Q: What does r²SCAN+rVV10 give for PbLa$_{2}$Se$_{4}$ in I$\bar{4}$2d?
A: The enthalpy of formation is -1.87 eV atom⁻¹.

Task: estimate the r²SCAN+rVV10 result for Y$_{3}$O$_{3}$(O$_{2}$)$_{2}$ in Cm (remark: the magnetic order is undecided).
Answer: net magnetization 0.10 μB/atom

In the lab, Ta2C (P-3m1) shows a density of 15 g/cm³. In the lab, Ta2C (hexagonal) shows a cohesive energy of 8.58 eV per atom (atomization energy from thermochemical data at 298 K).
Task: estimate the r2SCAN result for α-Ta$_{2}$C.
Answer: D$_{calc}$ 14.99 g/cm3, cohesion energy 8.54 eV atom⁻¹ and DOS at the Fermi level 0.209 per eV per atom

Q: What does r2SCAN give for Y4Te4I in I4/m?
A: The D$_{calc}$ is 5.73 g/cm3, the decomposition energy (negative if stable) is 43 meV atom⁻¹, the cohesion energy is 4.55 eV atom⁻¹ and the DOS at the Fermi level is 0.41 per eV per atom.

Task: estimate the r2SCAN result for Hg$_{4}$Hf$_{5}$N$_{4}$ in P$\bar{6}$m2.
Answer: modulus of rigidity 36 GPa and tensile modulus 98 GPa

Task: estimate the r2SCAN result for the (130) surface of Mg6PtO8 in Cmcm.
Answer: surface energy per unit area 1.49 J/m²

Task: estimate the r2SCAN result for LuCu in Cmcm.
Answer: net magnetization 0.00 μB/atom

Task: estimate the r²SCAN+rVV10 result for Rb$_{2}$VSe$_{3}$ in Cmcm.
Answer: enthalpy of formation -1.23 eV atom⁻¹

Q: What does r²SCAN+D4 give for the (0001) surface of Sb7Te in R3m?
A: The surface energy per unit area is 0.25 J/m².

Q: What does r²SCANh give for CaUZr$_{22}$O$_{24}$N$_{16}$ in P1?
A: The computed E$_{gap}$ is 2.89 eV.

Q: What does r2SCAN give for a (110)-oriented surface of YNi$_{4}$Sn in F$\bar{4}$3m (without spin polarization)?
A: The surface energy per unit area is 1.60 J/m².

Q: What does r2SCAN give for a (010)-oriented surface of SrPoO$_{3}$ in Pna2$_{1}$?
A: The VBM depth below vacuum is 4.75 eV.

Q: What does r2SCAN give for Zn4P2BrCl in I-42m?
A: The atomic volume is 22.4 Å³/atom.

Q: What does r2SCAN give for a (012)-oriented surface of Co$_{16}$Si$_{7}$BP$_{8}$ in P1 (without spin polarization)?
A: The surface energy per unit area is 2.17 J/m².

Q: What does r²SCAN+rVV10 give for the (01-12) surface of SrSn2Bi in R-3m?
A: The workfunction is 3.26 eV.

Task: estimate the r²SCAN+rVV10 result for K$_{3}$La$_{4}$InSe$_{8}$ in R$\bar{3}$m.
Answer: modulus of rigidity 22 GPa and tensile modulus 54 GPa

Task: estimate the r²SCANh result for Rb11Hg(COS)(OCN)11 in P1.
Answer: net magnetization 0.00 μB/atom

Q: What does r2SCAN give for MnAl$_{35}$ON$_{35}$ in P3m1?
A: The modulus of rigidity is 127 GPa and the tensile modulus is 316 GPa.

Q: What does r²SCAN+rVV10 give for TlSi$_{6}$ in P$\bar{3}$m1?
A: The atomic volume is 21.6 Å³/atom.

Task: estimate the r²SCANh result for LiCoMnO$_{4}$ in P4$_{1}$22.
Answer: atomic volume 9.1 Å³/atom

Q: What does r2SCAN give for a (01$\bar{1}$2)-oriented surface of delafossite CuGaO$_{2}$?
A: The surface energy per unit area is 0.86 J/m².

In the lab, RhO2 (P42/mnm) shows a formation enthalpy of -244.9 kJ/mol (powder, 298.15 K, solid-state EMF cell).
Q: What does r2SCAN give for RhO2 in Pa-3?
A: The enthalpy of formation is -0.90 eV atom⁻¹.

Q: What does the study of a defect (r²SCAN, against HSE06's band edges) give for cobalt at the zinc position (CoZn) in ZnB2O4 in R-3?
A: The energy of formation of the defect with the Fermi energy at the gap centre, in the growth limit that favours it is -0.01 eV.

Task: estimate the r2SCAN result for a (10$\bar{1}$1)-oriented surface of InTi$_{3}$N$_{2}$ in P6$_{3}$/mmc.
Answer: surface energy per unit area 1.66 J/m²

Task: estimate the r²SCAN+rVV10 result for RuVO$_{2}$F$_{6}$ in P1.
Answer: D$_{calc}$ 4.08 g/cm3, decomposition energy (negative if stable) 32 meV atom⁻¹ and cohesion energy 4.52 eV atom⁻¹

Q: What does HSE06 give for Bi$_{12}$AuTa$_{3}$O$_{28}$ in P1?
A: The enthalpy of formation is -1.47 eV atom⁻¹.

Measurements on LiZnAs (F-43m) find a band gap of 1.51 eV.
Task: estimate the G0W0 with spin-orbit coupling result for half-Heusler LiZnAs in F$\bar{4}$3m.
Answer: computed E$_{gap}$ 1.62 eV

Task: estimate the r²SCAN+rVV10 result for BeAlZr$_{2}$Te$_{2}$ in Amm2.
Answer: net magnetization 0.00 μB/atom

Task: estimate the LDA result for a (001)-oriented surface of La$_{4}$Os in I4$_{1}$/amd.
Answer: workfunction 2.79 eV

Q: What does r²SCAN+rVV10 give for CaHgMo$_{2}$O$_{8}$ in I$\bar{4}$?
A: The atomic volume is 12.8 Å³/atom.

Task: estimate the r²SCAN+D4 result for WTe2 in Pnma.
Answer: exfoliation energy 18.3 meV/Å²

Q: What does HSE06 give for Sr$_{3}$SnSeS$_{3}$ in Cm?
A: The computed minimum vertical gap between the valence and conduction bands is 1.28 eV and the computed energy gap including spin-orbit interaction is 1.20 eV.